Calculations on Ba2TiPbO6 (Amm2) (+3% biaxial strain in the (001) plane, other dimensions held) with DFT (r2SCAN) yield an electron effective mass of 0.51 electron masses.
With HSE06@PBE, we obtain for ordered Cd0.5Zn0.5Se (#115) a calculated smallest direct gap of 1.560 eV. When Cd0.5Zn0.5Se (alloy, F-43m) is measured, the band gap is 2.1 eV (experimental value quoted from Adachi's 2009 compilation).
With DFT (PBE), we obtain for C5Si (#156) (-0.75% biaxial strain in the (0001) plane) a calculated smallest direct gap of 3.066 eV.
Calculations on PdNi3GeSi3 (#6) (+2% biaxial strain in the (100) plane, other dimensions held) with DFT (PBEsol) yield a density of states within about 0.2 eV of the Fermi level of 0.294 states/eV per atom, an energy relative to the unstrained cell of 11.46 meV/atom and a mean in-plane stress, positive in tension of 6.774 GPa.
With DFT (PBE), we obtain for ordered Hf0.25Zr0.25Ti0.5O2 (#21) (+4.5% biaxial strain in the (001) plane, other dimensions held) an energy relative to the unstrained cell of 55.27 meV/atom and a mean in-plane stress, positive in tension of 14.22 GPa.
With DFT (PBEsol), we obtain for Pb2ZrSnO6 (R3m) a volume of 14 Å³ per atom.
Calculations on VMoB4 (P-6m2) with PET-OMat-S (machine-learned potential) yield an elastic constant C44 of 216.4 GPa.
Calculations on a freestanding sheet of Bi2S3 with PBE+D3 yield an electron affinity of 5.2 eV.
Calculations on ordered GaP0.8As0.2 (#119) with DFT (PBE) yield a density of 4.258 g/cm³, a mean distance to the nearest neighbour of 2.396 Å, a lattice constant a of 3.924 Å, a lattice constant c of 27.73 Å and a mean distance from the Ga site to its 4 nearest neighbours of 2.403 Å.
With DFT (PBEsol), we obtain for Pt4AgCuIn2 (#123) (-4.5% uniaxial strain along [110]) a density of states within about 0.2 eV of the Fermi level of 0.253 states/eV per atom.
Calculations on CoZnOSe (#156) with DFT (PBEsol) yield a density of 5.798 g/cm³, a mean distance to the nearest neighbour of 2.064 Å, a lattice constant a of 3.485 Å, a lattice constant c of 5.970 Å and a mean distance from the Se site to its 4 nearest neighbours of 2.369 Å.
Calculations on GeSi2O6 (C222) with HSE06@PBE yield a calculated band gap of 6.2 eV.
Calculations on B2NP (#187) with DFT-LDA yield a lowest optical phonon at the zone centre (negative if imaginary) of -222.9 cm⁻¹.
With PBE+U, we obtain for Ca2TiTaO6 (#123) a density of states within about 0.2 eV of the Fermi level of 0.216 states/eV per atom.
With DFT-LDA, we obtain for NbTi3Si2Ge2 (Pmmm) (+0.75% uniaxial strain along [001]) a density of states within about 0.2 eV of the Fermi level of 0.616 states/eV per atom, an energy relative to the unstrained cell of 0.391 meV/atom and a uniaxial stress, positive in tension of 0.993 GPa.
With PET-OMAD-S (machine-learned potential), we obtain for RhPtPb4 (#97) an elastic constant C44 of 18.21 GPa, a Poisson's ratio (Hill average) of 0.365, a longitudinal speed of sound in a polycrystal of 2.895 km/s, a transverse speed of sound in a polycrystal of 1.334 km/s and an elastic Debye temperature of 158.8 K.
Calculations on Pb3GeO4 (#8) with rev-vdW-DF2 yield a volume of 19 Å³ per atom.
Calculations on Rb2LiFeF6 (#164) with HSEsol yield a calculated band gap of 4.9 eV.
Calculations on layered hexagonal AlN (P63/mmc) (+2.4% uniaxial strain along [0001], other dimensions held) with DFT (PBE) (remark: doubtful) yield a lowest optical phonon at the zone centre (negative if imaginary) of -136.3 cm⁻¹.
With PET-OMat-S (machine-learned potential), we obtain for MgCu4O5 (#119) (remark: without LO-TO splitting) a highest zone-center phonon of 528 cm⁻¹.
With DFT (PBE), we obtain for CrV2C2 (P4/mbm) a formation energy of -0.3 eV per atom.
With mBJ, we obtain for Ga2AlB3N6 (#146) (at 3 GPa) a calculated band gap of 3.0 eV.
Calculations on CdI2-type SnSe2 with r²SCAN+D3(BJ) yield a calculated smallest direct gap of 1.209 eV. Measurements on it find a smallest direct gap of 1.62 eV (CdI2 type (C6), direct transition, optical absorption).
Calculations on Ta2Mo2Co11Ni (#38) (-2.25% biaxial strain in the (001) plane) with MACE-MPA-0 (machine-learned potential) yield a volume of 12 Å³ per atom.
With MACE-MPA-0 (machine-learned potential), we obtain for Pt3NiAl4 (#146) (-1.2% biaxial strain in the (0001) plane) an energy relative to the unstrained cell of 4.064 meV/atom and a mean in-plane stress, positive in tension of -3.886 GPa.
With MS2, we obtain for SbNbBi2I2 (#187) (remark: doubtful: it includes the strain energy of another functional's geometry) a formation energy of 0.2 eV per atom.
With GW (G0W0 from PBE), we obtain for monoclinic H2CdO2 a calculated smallest direct gap of 3.364 eV.
With DFT (r2SCAN), we obtain for TiPt2Al3 (#164) (remark: doubtful: it includes the strain energy of another functional's geometry) a formation energy of -0.6 eV per atom.
Calculations on PbHfO3 (#99) (on the lattice of PbTiO3) with DFT-LDA (remark: doubtful: it relaxed to a cell whose proportions differ from the given one's by over 8%) yield a calculated band gap of 2.2 eV. In the lab, unstrained PbHfO3 (perovskite, Pbam) shows a band gap of 3.4 eV (optical measurement).
Calculations on ZnSnN2 (#187) with DFT-LDA yield a density of states within about 0.2 eV of the Fermi level of 0.238 states/eV per atom.
With vdW-DF, we obtain for BaPdNiAs2 (#119) (-0.5% biaxial strain in the (110) plane) a density of states within about 0.2 eV of the Fermi level of 0.757 states/eV per atom, an energy relative to the unstrained cell of 0.129 meV/atom and a mean in-plane stress, positive in tension of -0.328 GPa.
With DFT (r2SCAN), we obtain for Mg4PBr5 (#189) (on the lattice of Mg4PCl5) (remark: without LO-TO splitting) a highest zone-center phonon of 440 cm⁻¹.